DFT results

DFT (PBEsol) predicts that HfAu4Ag (space group #12) has a volume of 17.6 Å³/atom.
Experimentally, unstrained AgAlTe2 (I-42d) has a volume of 29.31 Å³/atom (diffraction). DFT (PBEsol) predicts that silver aluminum telluride (space group #122) (+3% equibiaxial strain in (100)) has a volume of 30.4 Å³/atom.
DFT (LDA) predicts that Co3BSn (space group Pm-3m) has a volume of 10.9 Å³/atom.
PET-OMAD-S (machine-learned potential) predicts that LiCuAlGaSe4 (space group #39) has a volume of 21.9 Å³/atom.
r2SCAN+SOC gives HfTiVN4 (space group #36) a volume of 10.0 Å³/atom.
DFT (PBEsol) gives HgCd3S3Te (space group R3m) a volume of 27.1 Å³/atom.
DFT (PBEsol) predicts that Sc2Pd3Ag (space group #99) (-1% equibiaxial strain in (001)) has a volume of 16.6 Å³/atom.
DFT (r2SCAN) gives Ta6CP5 (space group #38) a volume of 16.8 Å³/atom.
rev-vdW-DF2 predicts that NiIrPt4Al8 (space group #10) has a volume of 15.1 Å³/atom.
DFT (PBEsol) gives FeCo2Ir2ZnGa2 (space group #115) a volume of 12.5 Å³/atom.
MACE-MPA-0 (machine-learned potential) predicts that Re3FeCo4 (space group I4/mmm) has a volume of 12.1 Å³/atom.
DFT (r2SCAN) gives SrPtZn4 (space group #187) a volume of 18.4 Å³/atom.